Calculated properties

Fe3Li5O8 (C2/m, No. 12) by r2SCAN+U → volume 8.7 Å³/atom
InK2Te4Tl (I-4, No. 82) by HSE06 → volume 42.5 Å³/atom
AcIS (Pnma, No. 62) by r²SCAN → volume 31.9 Å³/atom
Cs3Ag2Au (Immm) by PBE → volume 55.6 Å³/atom
AgGa3Se2Si (R3m, No. 160) by PBE → volume 23.3 Å³/atom
AsBa4LiSe3 (P6_3/mmc, No. 194) by r²SCAN → volume 33.6 Å³/atom
Cl3O3S2 (C2, No. 5) by r2SCAN+D4 → volume 21.9 Å³/atom
Cu2FeGaS4 (C2, No. 5) by r2SCAN+rVV10 → volume 18.1 Å³/atom
F6KMoRb2 (Fm-3m, No. 225) by r²SCAN → volume 18.6 Å³/atom; vs measured: volume 17.69 Å³/atom (diffraction)
CCl2O3Tl4 (Amm2, No. 38) by r2SCAN+rVV10 → volume 22.3 Å³/atom
Mn3NRh (P-4m2, No. 115) by PBE → volume 11.6 Å³/atom; vs measured: Mn3NRh (Pm-3m): volume 12.21 Å³/atom (diffraction)
ScW4Al8 (I4/mmm) by r²SCAN → volume 16.9 Å³/atom